Simulation summary

| compound | space group | system | method | remark | result | expt. |
|---|---|---|---|---|---|---|
| Ta2W6NbCr | Amm2 | - | hybrid DFT (HSE06) | - | calculated band-gap energy 0.0 eV | - |
| VNbO5 | P4/nmm | - | DD-RSH-CAM | - | calculated minimum vertical band gap 4.213 eV; median photon energy hν for optical transitions 9.022 eV | - |
| ZnAl2GeN4 | Pm | - | DFT (PBEsol) | - | mean atomic volume 11 Å³ per atom | - |
| KO | Cmce | uniaxially strained by +1.5% along [100] | DFT (r2SCAN) | - | m_h* (harmonic average over directions) 4.034 mₑ; strain energy per atom 0.597 meV per atom; axial stress under uniaxial loading (tensile positive) 0.809 GPa | - |
| La5ZnPb3 | P63/mcm | +1.6% biaxial strain in the (0001) plane | DFT (r2SCAN) | - | unit-cell parameter a 9.980 Å; lattice parameter c 6.882 Å; theoretical density 7.729 g/cm3; average nearest-neighbour interatomic distance 3.288 Å; minimum distance from Pb to its nearest neighbors 3.342 Å; longest Pb–neighbour distance in the first coordination sphere 3.608 Å | - |
| RhCu3Al6 | P3m1 | - | mBEEF | - | mean atomic volume 15 Å³ per atom | - |
| wurtz-kesterite Ag2ZnSiS4 | - | - | B3PW91 | - | calculated band-gap energy 3.3 eV | optical gap = 3.28 eV (at an unstated temperature, by diffuse reflectance spectroscopy) |
| Fe6Si | R-3m | in the ferromagnetic phase | DFT (r2SCAN) | - | mean atomic volume 11 Å³ per atom | - |
| Mg4Zn2STe5 | P3m1 | - | DFT-LDA | - | average DOS within approximately ±0.4 eV of the Fermi level 0.220 states/eV per atom | - |
| ZrTiCo2 | Fm-3m | - | PET-OMat-S (machine-learned potential) | - | enthalpy of formation -0.3 eV atom⁻¹ | - |
| La3Li2Sn2 | Immm | -1.2% (001) biaxial strain | DFT (r2SCAN) | - | average DOS within approximately ±0.2 eV of the Fermi level 0.915 states/eV per atom; strain energy per atom 2.282 meV per atom; average in-plane stress (σ_xx + σ_yy)/2 (tensile > 0) -0.915 GPa | - |
| CdSb2SeSCl2 | Cm | - | DFT (PBEsol) | - | theoretical density 4.973 g/cm3; average nearest-neighbour interatomic distance 2.762 Å; unit-cell parameter a 14.21 Å; unit cell dimension b 3.846 Å; lattice parameter c 6.833 Å; β (conventional cell) 105.9 ° | - |
| cubic CaZrO3 | Pm-3m | - | AFQMC | - | bulk modulus B_0 176 GPa | CaZrO3 (Pnma): bulk modulus = 154 GPa (high-pressure diffraction) |
| SrLa2Cu3Ag3 | P-62m | +1.6% axial strain along [11-20] at fixed cross-section | DFT (PBEsol) | - | calculated band-gap energy 0.0 eV | - |
| WV2S2Se4 | P3m1 | - | r2SCAN+D3(BJ) | - | unit-cell parameter a 3.262 Å; lattice parameter c 19.54 Å; theoretical density 6.142 g/cm3; average nearest-neighbour interatomic distance 2.456 Å; minimum distance from W to its nearest neighbors 2.427 Å; longest W–neighbour distance in the first coordination sphere 2.427 Å | - |
| NbRuIrCu | Pmmm | +1.2% (001) biaxial strain | revTPSS | - | mean atomic volume 14 Å³ per atom | - |
| Ti2TaW6 | C2/m | - | WC | - | average DOS within approximately ±0.2 eV of the Fermi level 0.826 states/eV per atom | - |
| MoFe4Au | F-43m | - | hybrid DFT (HSE06) | doubtful | average DOS within approximately ±0.2 eV of the Fermi level 0.343 states/eV per atom; spin polarisation of the electronic states near the Fermi level -45.09 %; highest spin moment of any atom 2.760 μ_B | - |
| BaSr3O8 | Pmm2 | +2.25% shear strain between [001] and [100] | evGW0@r2SCAN | - | calculated minimum vertical band gap 5.825 eV; median photon energy hν for optical transitions 12.92 eV | - |
| NaBe4P3 | R-3m | - | B3LYP | - | calculated band-gap energy 2.1 eV | - |
| LuCuO3 | Pbcm | shear strain of +1.5% between the [010] and [001] directions | DFT (r2SCAN) | - | calculated band-gap energy 1.0 eV | - |
| wurtzite-stannite Cu2HgGeS4 | Pmn21 | at 4 GPa | r2SCANh | - | calculated band-gap energy 1.2 eV | Cu2HgGeS4 (high-temperature orthorhombic, Pmn21) at ambient pressure: band gap = 1.6 eV |
| Rh3ReAs4 | Pm | -2% (001) biaxial strain | hybrid DFT (HSE06) | - | average DOS within approximately ±0.2 eV of the Fermi level 0.396 states/eV per atom; strain energy per atom 11.40 meV per atom; average in-plane stress (σ_xx + σ_yy)/2 (tensile > 0) -6.097 GPa | - |
| SnZnSi2O6 | R3 | lattice fixed to that of SnZnGe2O6 | r2SCAN+rVV10 | - | E_onset (α = 10 μm⁻¹) 3.589 eV; reflectance at 589 nm 11.02 %; index of refraction at 589 nm 1.994; optical constant k at λ = 589 nm 0.000; index of refraction at 193 nm 1.775; optical constant k at λ = 193 nm 0.741 | - |
| WCoCu4 | F-43m | - | MACE-MPA-0 (machine-learned potential) | - | enthalpy of formation 0.3 eV atom⁻¹ | - |
| Hg4MgSe2Te3 | R3m | - | DFT (r2SCAN) | - | calculated band-gap energy 0.0 eV | - |
| Mn5S6 | P-31c | - | OFR2 | not the ground state; doubtful | enthalpy of formation -0.7 eV atom⁻¹ | - |
| BaAl2HfO6 | R-3 | - | DFT (PBEsol) | - | E_onset (α = 10 μm⁻¹) 5.415 eV; reflectance at 589 nm 9.783 %; index of refraction at 589 nm 1.910; optical constant k at λ = 589 nm 0.000; index of refraction at 193 nm 2.175; optical constant k at λ = 193 nm 0.743 | - |
| NaCl-type LaN | - | - | DFT-LDA | - | Voigt–Reuss–Hill shear modulus 70.80 GPa; VRH-averaged elastic modulus E 181.0 GPa; C11 232.9 GPa; C12 87.90 GPa; C44 69.68 GPa; Poisson's ratio ν_H in the Hill approximation 0.279 | - |
| In2Au4SbBi | Cmme | - | rMS-RPBEl | doubtful: it includes the strain energy of another functional's geometry | enthalpy of formation -0.1 eV atom⁻¹ | - |
| InAlSe2 | P4/mmm | - | DFT (PBEsol) | - | average DOS within approximately ±0.2 eV of the Fermi level 0.442 states/eV per atom; average Fermi velocity 8.358 10⁵ m/s | - |
| LiHg2InS4 | Pmn21 | - | MACE-MPA-0+D3(BJ) (machine-learned potential) | - | bulk modulus B_0 47 GPa | - |